Computed values

When CdGeSe$_{4}$Zn (I$\bar{4}$) is calculated with GGA-PBEsol, the calculated bandgap energy is 0.81 eV.
When Cd$_{3}$SnTe$_{4}$ (I$\bar{4}$2m) is calculated with HSE06 hybrid DFT, the calculated bandgap energy is 1.24 eV.
We ran HISS+SOC on AgGa$_{3}$La$_{2}$ (P3m1) and found that its calculated bandgap energy is 0.00 eV.
When InN$_{4}$Sc$_{3}$ (I4/mmm) (+2% [001] uniaxial strain, lateral dimensions fixed) is calculated with vdW-DF-C09, the calculated bandgap energy is 0.62 eV.
When MgOS$_{5}$V$_{2}$ (Cm) is calculated with HSE06 hybrid DFT, the calculated bandgap energy is 1.66 eV.
When BBaO$_{3}$ (P1) (under 4.5 GPa pressure) is calculated with HSE06 hybrid DFT, the calculated bandgap energy is 5.04 eV.
When Cu$_{4}$Si$_{2}$Zr$_{3}$ (P$\bar{6}$2m) (cell parameters taken from Zr$_{3}$Cu$_{4}$Ge$_{2}$) is calculated with HISS, the calculated bandgap energy is 0.00 eV.
We ran HSE06 hybrid DFT on GaN$_{4}$Sc$_{3}$ (Cmmm) (ε$_{biax}$ = -1% in the (010) plane) and found that its calculated bandgap energy is 1.57 eV.
We ran GGA-PBEsol on AgPdZn (I4mm) and found that its calculated bandgap energy is 0.00 eV.
When Hf$_{2}$S$_{2}$Se$_{4}$Zr (C2/m) (ε$_{biax}$ = -1% in the (001) plane) is calculated with rev-vdW-DF2, the calculated bandgap energy is 0.38 eV.
We ran mTASK on MgV2O6 (C2/m) (-1.2% uniaxial strain along [100]) (remark: doubtful: a label or description may not fit the structure that was computed) and found that its calculated bandgap energy is 3.52 eV.
We ran GGA-PBEsol on As$_{2}$Au$_{3}$Cu$_{3}$ (Fmmm) and found that its calculated bandgap energy is 0.59 eV.
When magnesium metasilicate (Pmma) is calculated with HSE06+D3(BJ), the calculated bandgap energy is 5.80 eV. As measured, MgSiO3 (enstatite, Pbca) has a band gap of 8.8 eV (300 K, normal-incidence specular reflectance).
When AsRh$_{4}$Sb$_{3}$Se$_{4}$ (R3) is calculated with DD-r2SCANH+SOC, the calculated bandgap energy is 0.95 eV.
When Cd$_{2}$P$_{4}$SiSn (I$\bar{4}$) (cell parameters taken from Hg$_{2}$SnSiP$_{4}$) is calculated with HSE06 hybrid DFT, the calculated bandgap energy is 2.00 eV.
We ran r2SCAN-L on As$_{2}$SSn$_{2}$Te$_{4}$ (P$\bar{3}$m1) and found that its calculated bandgap energy is 0.38 eV.
When CsHSn (P2$_{1}$/m) is calculated with TASK, the calculated bandgap energy is 1.23 eV.
We ran HSE06 hybrid DFT on BaS$_{4}$Sr$_{3}$ (Cmmm) and found that its calculated bandgap energy is 3.33 eV.
When LaLiNaTe$_{4}$Y (P2/m) is calculated with HSE06 hybrid DFT, the calculated bandgap energy is 1.84 eV.
When AgCl$_{6}$CsSn (P312) (+2.25% shear, axes [11$\bar{2}$0] and [1$\bar{1}$00]) is calculated with GGA-PBEsol, the calculated bandgap energy is 1.71 eV.
When carbon ditelluride (Pa$\bar{3}$) (under 6 GPa pressure) is calculated with r2SCAN-L, the calculated bandgap energy is 0.39 eV.
We ran HSE06+D3(BJ) on Bi$_{4}$O$_{2}$S$_{2}$SeTe (Cm) and found that its calculated bandgap energy is 0.95 eV.
When BiSiTe$_{3}$ (P$\bar{3}$1m) is calculated with rVV10, the calculated bandgap energy is 0.48 eV. Experiment gives BiSiTe3 (R-3) a band gap of 0.25 eV (infrared absorption edge).
We ran mBJ on Mg2Sn2P3As (C2) (+2.25% biaxial strain in the (001) plane) and found that its calculated bandgap energy is 1.68 eV.